beta-cuprous mercuric iodide [No. 121], uniaxially strained by -1.5% along [001]
functional: HSE06
calculated min. direct gap: 1.950 eV
total energy per atom referenced to zero strain: 0.372 meV/atom
longitudinal stress in uniaxial tension (+) or compression (−): -0.244 GPa
experiment: Cu2HgI4 (I-42m): band gap 1.96 eV (film, optical measurement)

RuAl₂ [No. 123]
functional: PBEsol
Debye temperature ΘD from the average sound velocity: 557.6 K
experiment: RuAl2 (orthorhombic TiSi2 type, Fddd): Debye temperature 520 K (ceramic, from elastic constants, ultrasonic pulse echo)

TiCu₄Te₄ [No. 121], under an applied pressure of 4 GPa
functional: r2SCAN
dilatation ΔV/V: -5.780 %

ordered W₀.₅Mo₀.₅O₃ [No. 160], uniaxially strained by +1% along [0001]
functional: HSE06
remark: without LO-TO splitting
maximum zone-center phonon frequency (no LO-TO splitting): 1089 cm-1

La3Te2S [P-3m1], at 2 GPa
functional: HISS
mean atomic volume: 29.9 Å^3/atom

HgCu₂SiSeTe₃ [No. 8], uniaxially strained by -1.2% along [100]
functional: PBEsol
DOS within ~0.2 eV of EF: 0.025 states/eV per atom
total energy per atom referenced to zero strain: 0.699 meV/atom
longitudinal stress in uniaxial tension (+) or compression (−): -0.726 GPa

Sn₃Co₆V₂Ti [No. 71]
functional: PBEsol
DOS within ~0.4 eV of EF: 0.950 states/eV per atom
spin polarisation of the electronic states near the Fermi level: 12.47 %
largest local magnetic moment (spin contribution): 1.046 μB

Ti₃Pb₂O₈ [No. 12]
functional: SevenNet-l3i5 (machine-learned potential)
E_form: -2.48 eV/atom

GaZnBaSi₂ [No. 119]
functional: HSE03
calculated energy band gap: 0.00 eV

KTlSeS [Ima2]
functional: optB88-vdW
E_form: -0.73 eV/atom

Hf2Ge [I4/mcm]
functional: LDA
E_form: -0.73 eV/atom

ordered LaCo₂Sb₀.₅As₁.₅ [No. 38]
functional: HSE06
remark: doubtful: the cell isn't fully relaxed
calculated energy band gap: 0.00 eV

Zn₂Si [No. 225], +2% biaxial strain in (001), no Poisson relaxation
functional: HSE12s
DOS within ~0.2 eV of EF: 0.171 states/eV per atom
average electron speed at the Fermi level: 10.12 10⁵ m/s
total energy per atom referenced to zero strain: 7.173 meV/atom
average in-plane normal stress (+ tensile, − compressive): 3.091 GPa

LuYO₃ [No. 62]
functional: HSE06
calculated min. direct gap: 6.107 eV

B2 ZnAu
functional: PBEsol
DOS within ~0.2 eV of EF: 0.233 states/eV per atom
average electron speed at the Fermi level: 15.22 10⁵ m/s

La2CuPS5 [Ima2]
functional: r2SCAN
E_form: -1.53 eV/atom

BiTaBaO₆ [No. 149]
functional: MS-PBEl
E_form: -2.09 eV/atom

Hf2Ta2CN3 [Cmmm]
functional: PBEsol
Debye temperature ΘD from the average sound velocity: 509.6 K

LaNaSe₂ [No. 164]
functional: r2SCAN
unit-cell parameter a: 4.293 Å
lattice constant c: 7.337 Å
calculated density: 4.535 g/cm^3
mean nearest-neighbor separation: 3.053 Å

MgZr3N [Pm-3m], on the lattice of MgTi3N
functional: r2SCAN
DOS within ~0.2 eV of EF: 0.323 states/eV per atom
direction-averaged ωp: 4.436 eV
mean ρ0 × λ over crystal directions: 15.03 10⁻¹⁶ Ω m²

WRu4Al3 [P4/mmm]
functional: MS0
DOS within ~0.2 eV of EF: 0.286 states/eV per atom

Mo₂BaO₄ [No. 74]
functional: WC
remark: doubtful
me*: 0.98 mₑ

MnCaCl₆ [No. 5]
functional: LDA+U
largest local magnetic moment (spin contribution): 3.293 μB

Pb3SnSTe3 [R3m]
functional: PBEsol
mean atomic volume: 30.7 Å^3/atom